How well do first-principles methods describe TiFe2Al (Fm-3m)?

Lattice constant a
- calculated, DFT-PBEsol: 5.756 Å
- calculated, DFT (r2SCAN): 5.793 Å
- experiment: 5.881 Å (polycrystal, Guinier X-ray powder diffraction)